{"formula": "VMo intermetallic", "sg": "No. 227", "xc": "DFT-HSE06", "DOS within ~0.4 eV of EF [states/eV per atom]": 0.736}
{"formula": "CaMg3O12 (calcium magnesium oxide)", "sg": "No. 5", "xc": "DFT-HSE06", "calculated electronic band gap [eV]": 5.34}
{"formula": "4H-S2Sn", "case": "Cu_Sn defect, substituted fraction x = 1/8", "xc": "TASK", "total magnetic moment per cell [μ_B]": 1, "maximum local spin moment [μ_B]": 0.275}
{"formula": "Pd2Si (palladium silicide)", "sg": "No. 225", "xc": "DFT-PBEsol", "DOS within ~0.4 eV of EF [states/eV per atom]": 0.475}
{"formula": "ScPt2In intermetallic", "case": "(110) slab, ca. 7 Å thick, outermost indium exchanged for cadmium", "xc": "DFT-PBEsol", "remark": "doubtful", "vacuum work function [eV]": 4.54}
{"formula": "AgInTe2 (silver indium telluride)", "sg": "No. 122", "case": "S_Te defect, substituted fraction x = 1/16", "xc": "DFT-PBEsol", "calculated occupied-unoccupied gap [eV]": 0.082}
{"formula": "Rb2Na3Br5 (rubidium sodium bromide)", "sg": "No. 12", "case": "(010) surface, d_slab = 4.5 Å", "xc": "DFT-HSE06", "valence band maximum below the vacuum level [eV]": 6.64}
{"formula": "BaSr2Ga2Al3", "sg": "P63/mmc", "case": "Tl substituting for Ga, 1 in 8", "xc": "DFT-r2SCAN", "DOS within ~0.4 eV of EF [states/eV per atom]": 0.377}
{"formula": "BaAuSn intermetallic", "sg": "No. 63", "xc": "DFT-r2SCAN", "DOS within ~0.4 eV of EF [states/eV per atom]": 0.785}
{"formula": "SrAg6In4", "sg": "P3", "case": "Tl substituting for In (11-fold site), 1 in 12", "xc": "PET-OMAD-S (machine-learned potential)", "substitutional energy [eV]": 0.35}
{"formula": "TiCo3Al2 intermetallic", "sg": "No. 65", "xc": "DFT-PBEsol", "volume per atom [Å3/atom]": 11.7}
{"formula": "PbSnBeSe3", "sg": "P21/m", "xc": "DFT-HSE06", "calculated electronic band gap [eV]": 0.53}
{"formula": "La3Pt2NiSn3 intermetallic", "sg": "No. 189", "case": "(10-10) surface, d_slab = 6.6 Å", "xc": "DFT-PBEsol", "DOS within ~0.2 eV of EF [states/eV per atom]": 0.877}
{"formula": "Cd3Hg2STe4", "sg": "No. 1", "case": "(010) surface, d_slab = 6.7 Å", "xc": "DFT-HSE06", "calculated min. direct gap [eV]": 1.941}
{"formula": "GeMgO3 ilmenite", "expt.": "volume = 9.67 Å³/atom (diffraction)", "xc": "rigid-ion Morse (force field)", "volume per atom [Å3/atom]": 9.9}
{"formula": "VSn3S6Se2", "sg": "P2/m", "case": "Ga substituting for Sn (site 2 of 3), 1 in 6", "xc": "r2SCAN+D3(BJ)", "substitutional energy [eV]": 0.33}
{"formula": "CdHgZn2Se4 (cadmium mercury zinc selenide)", "sg": "No. 25", "case": "Li_Hg defect, substituted fraction x = 1/4", "xc": "DFT-HSE06", "remark": "doubtful: it includes the strain energy of another functional's geometry", "substitutional energy [eV]": -0.51}
{"formula": "SrMg2Sn2 intermetallic", "sg": "No. 129", "case": "V_Mg^0 defect (4-fold site), supercell of 30 atoms", "xc": "DFT-HSE06", "DOS within ~0.4 eV of EF [states/eV per atom]": 0.264}
{"formula": "Al2Se4Te", "sg": "No. 87", "xc": "r2SCAN+D3(BJ)", "volume per atom [Å3/atom]": 25.6}
{"formula": "Ba2LaTaO6 (barium lanthanum tantalum oxide)", "sg": "No. 148", "case": "N_O defect, substituted fraction x = 1/18", "xc": "DFT-PBEsol", "substitutional energy [eV]": 5.38}
{"formula": "BrHSTl2", "case": "(100) slab, roughly 12 angstroms thick, using the ordered phase's crystallographic axes, outermost thallium atoms replaced by cesium", "xc": "DFT-HSE06", "calculated electronic band gap [eV]": 2.75}
{"formula": "MnPdPt3Zn3 intermetallic", "sg": "No. 47", "xc": "r2SCAN+rVV10", "total magnetic moment per atom [μB per atom]": 0.58}
{"formula": "IrCu2Al9 intermetallic", "sg": "No. 123", "xc": "DFT-r2SCAN", "DOS within ~0.4 eV of EF [states/eV per atom]": 0.317}
{"formula": "C5Nb2Si2Zr", "sg": "No. 156", "case": "B_Si defect (site 2 of 2), substituted fraction x = 1/8", "xc": "DFT-HSE06", "DOS within ~0.4 eV of EF [states/eV per atom]": 0.149}